At the PET-OMat-S+D3(BJ) (machine-learned potential) level, Cd3Hg2Te5 in Imm2 shows a bulk modulus of 39 GPa.

According to PET-OMat-S (machine-learned potential), ScAu5 in No. 189 has a bulk modulus of 120 GPa.

At the PBEsol level, Cd2HgBe2Te5 in No. 160 shows a bulk modulus of 46 GPa.

According to PBEsol, Rb2NaZrOF5 in No. 107 has a bulk modulus of 39 GPa.

At the WC level, LaCuO2 in No. 194 shows a bulk modulus of 115 GPa. Experiment gives LaCuO2 (delafossite, R-3m) a bulk modulus of 154 GPa (powder, 298 K, 3rd-order Birch-Murnaghan fit, high-pressure XRD).

At the PBEsol level, Hf3Nb5Ru4 in No. 139 shows a bulk modulus of 200 GPa.

At the PBEsol level, ordered Mg0.5Cd1.5Rh2Ge in No. 8 shows a bulk modulus of 124 GPa.

At the rVV10 level, Hf3S4Te2 in No. 156 shows a bulk modulus of 34 GPa.

At the PBEsol level, MgIr2Sn2 in No. 164 shows a bulk modulus of 139 GPa.

According to HSE06, Y3AlO in No. 221 has a bulk modulus of 88 GPa.

According to PET-OMat-S (machine-learned potential), ScCu4Ga in F-43m has a bulk modulus of 110 GPa.

According to PBEsol, MgBePH in P3m1 has a bulk modulus of 73 GPa.

According to PET-OMAD-S (machine-learned potential), zinc-blende GaP in F-43m has a bulk modulus of 78 GPa. Experimentally, it has a bulk modulus of 88.7 GPa.

At the PBEsol level, Cd4Hg2S3Te2Se in No. 8 shows a bulk modulus of 50 GPa.

According to HSE06, CdPb2Se3 in No. 164 has a bulk modulus of 56 GPa.

At the PBEsol level, Ga5N3O3 in No. 25 shows a bulk modulus of 113 GPa.